First-principles data

With MS-PBEl, we obtain for NbPt3 in No. 59 (+0.5% isotropic strain within the (001) plane) a density of states within about 0.2 eV of the Fermi level of 0.604 states/eV per atom.
With r2SCAN+D4, we obtain for La2Mg5Si3 in No. 99 a density of states within about 0.2 eV of the Fermi level of 0.355 states/eV per atom.
Calculations on Rh7Ge in Pmm2 (on the lattice of Co7Ge) with DFT (PBEsol) yield a density of states within about 0.2 eV of the Fermi level of 0.844 states/eV per atom.
With GFN1-xTB (tight binding), we obtain for B3N2As in No. 42 a density of states within about 0.2 eV of the Fermi level of 0.263 states/eV per atom.
With HSEsol, we obtain for PdTe in No. 186 (remark: doubtful: it relaxed to a cell whose proportions differ from the given one's by over 8%) a density of states within about 0.2 eV of the Fermi level of 0.595 states/eV per atom, a mean Fermi velocity of 6.815 10⁵ m/s and an energy relative to the P63/mmc structure of 282.8 meV/atom.
In experiments on CsCoO2 (Cmce), the ordered moment is 2.628 μB (for Co, 300 K, neutron powder diffraction). Calculations on CsCoO2 in No. 227 with DFT (PBEsol) yield a density of states within about 0.2 eV of the Fermi level of 0.553 states/eV per atom, a spin polarisation near the Fermi level of -62.09 % and a largest spin moment on one atom of 1.250 μB.
With rMS-RPBEl, we obtain for MoNi2Ag in No. 123 (keeping the MoNi2Zn lattice) a density of states within about 0.2 eV of the Fermi level of 0.616 states/eV per atom and a mean Fermi velocity of 4.770 10⁵ m/s.
Calculations on DySnO in P4/nmm with HSE12s (remark: not the ground state) yield a density of states within about 0.2 eV of the Fermi level of 0.170 states/eV per atom, a spin polarisation near the Fermi level of -1.98 % and a largest spin moment on one atom of 4.956 μB.
Calculations on Co3Zn4 in No. 166 with DFT (PBEsol) (remark: doubtful: the cells may differ in a second way, such as a distortion that only some of them made, so their differences needn't come from the stated change) yield a density of states within about 0.2 eV of the Fermi level of 1.003 states/eV per atom, a shear modulus (Hill average) of 30.89 GPa, a Young's modulus (Hill average) of 86.60 GPa, an elastic constant C11 of 262.8 GPa, an elastic constant C12 of 136.0 GPa and an elastic constant C13 of 68.09 GPa.
Calculations on Ge in No. 229 with SCAN+rVV10 yield a density of states within about 0.2 eV of the Fermi level of 0.471 states/eV per atom and a mean Fermi velocity of 16.49 10⁵ m/s.
With BEEF-vdW, we obtain for TiMo4Al in No. 12 (+0.75% uniaxial deformation along [001]) a density of states within about 0.2 eV of the Fermi level of 0.835 states/eV per atom.
Calculations on Pb2Cr3As2O2 in No. 119 with HSE06 hybrid DFT yield a density of states within about 0.2 eV of the Fermi level of 0.266 states/eV per atom, a spin polarisation near the Fermi level of 36.95 % and a largest spin moment on one atom of 3.698 μB.